Simulation summary

AlCuTe2 [P3m1, No. 156] was studied in PBEsol, where its lattice parameter a equals 4.236 Å and its lattice parameter c equals 6.963 Å.
Within PBEsol, W substituting for V in RbVF3 [Pm-3m] (1 in 8) is found to have a lattice parameter a of 4.170 Å, an average bond length at the dopant site (6 nearest neighbors) of 2.106 Å and a relative change in volume per atom of 1.565 %.
Within PBE, a (11-20)-oriented surface of ordered PbS0.75Se0.25 [R-3m, No. 166] (8.4 Å slab) is found to have an ionization energy of 4.59 eV.
A (001)-oriented surface of rocksalt BaS (9.6 Å slab) was studied in PBE+D3(BJ), where its theoretical E_gap equals 2.12 eV. Experimentally, bulk BaS (rock salt, Fm-3m) has a band gap of 3.8 eV (indirect).
Within SevenNet-l3i5+D3(BJ) (machine-learned potential), PtSn2S4Se2 [C2/m, No. 12] is found to have a volume of 21.6 Å³/atom.
Within PBE+D3(BJ), a sheet of ordered AlSe0.5S0.5 [P63mc, No. 186] (3-layer slab) (remark: doubtful) is found to have an ionization energy of 5.71 eV.
Within r2SCAN, AlIn2ScN4 [Cm, No. 8] is found to have a lattice parameter a of 12.44 Å, a b-axis lattice constant of 3.426 Å, a lattice parameter c of 5.915 Å, a ρ_calc of 5.352 g/cm3, an average nearest-neighbour interatomic distance of 2.004 Å and a β angle of the conventional unit cell of 118.4 °.
Within rev-vdW-DF2, ordered HfSe1.5S0.5 [P-3m1, No. 164] is found to have a volume of 24.5 Å³/atom.
Within PBE, InCuSSe [R3m, No. 160] is found to have a B0 of 50 GPa.
The (311) surface of CaCl2 [Fm-3m] (10.0 Å film) was studied in PET-MAD-S 1.6+D3(BJ) (machine-learned potential), where its γ_surf equals 0.42 J m-2.
ordered Mg0.25Zn0.75O [Pmm2, No. 25] was studied in PBE, where its theoretical maximum gap around the Fermi energy equals 1.311 eV and its theoretical gap between the highest occupied and lowest unoccupied levels equals 1.311 eV. When Mg0.25Zn0.75O (alloy, wurtzite, P63mc) is measured, the band gap is 3.8 eV (film, 300 K, optical absorption).
Within LDA, P substituting for S (next to 1 Cd and 3 Hg) in CdHgS2 [P3m1] (1 in 18) (remark: doubtful: it includes the strain energy of another functional's geometry) is found to have an energy of substitution of 1.74 eV.
Within PBEsol, gallium replacing silicon (site 2 of 4) in ordered Si0.5Ge0.5 [Cm, No. 8] (substituted fraction x = 1/16) is found to have a lattice parameter a of 13.05 Å, a b-axis lattice constant of 3.934 Å, a lattice parameter c of 6.815 Å, an average bond length at the dopant site (4 nearest neighbors) of 2.431 Å and a relative change in volume per atom of 0.499 %.
A (001)-oriented surface of C54 TiSi2 (4.2 Å slab) was studied in PW91, where its theoretical E_gap equals 0.00 eV. Measurements on bulk TiSi2 (face-centred orthorhombic, Fddd) find a band gap of 0 eV (a metal, no gap).
A (010) film of Au2K2GeSe4 (about 10 Å thick, orientation given in the ordered crystal's axes, with sulfur in place of the outermost selenium) was studied in PW91, where its ionization energy equals 5.07 eV.
Within LDA, a (11-20)-oriented surface of ordered Hg0.5Zn0.5Se [P3m1, No. 156] (8.3 Å slab) is found to have an electron affinity of 4.73 eV.
Within r2SCAN, a (001)-oriented surface of NaCl-type YSe (14.2 Å slab) is found to have a near-Fermi-level density of states (DOS, window half-width ≈ 0.2 eV) of 0.410 states/eV per atom.
Na2SnSe3 [P-1] was studied in PBEsol, where its volume equals 26.4 Å³/atom.
A (110)-oriented surface of In [Im-3m, No. 229] (10.8 Å slab) was studied in PBE+D3, where its near-Fermi-level density of states (DOS, window half-width ≈ 0.2 eV) equals 0.485 states/eV per atom.
A neutral W vacancy in HfWC [P3m1] (27-atom cell) was studied in PBEsol, where its near-Fermi-level density of states (DOS, window half-width ≈ 0.4 eV) equals 0.497 states/eV per atom.
Within HSE03, VO2(B) [C2/m] is found to have a max. atomic spin moment ms of 0.822 Bohr magnetons.
A neutral oxygen vacancy in CuMgO3 [R-3, No. 148] (periodic cell with 40 atoms) was studied in PBE, where its net spin magnetisation per cell equals 6 Bohr magnetons and its max. atomic spin moment ms equals 0.494 Bohr magnetons.
Within LDA, a sheet of 3R-WS2 [R3m, No. 160] (4-layer slab) (remark: doubtful) is found to have an electron affinity of 4.19 eV.
A (110)-oriented surface of SnNiCoSi [P4mm, No. 99] (4.5 Å slab) was studied in PBE, where its work function Φ equals 4.45 eV.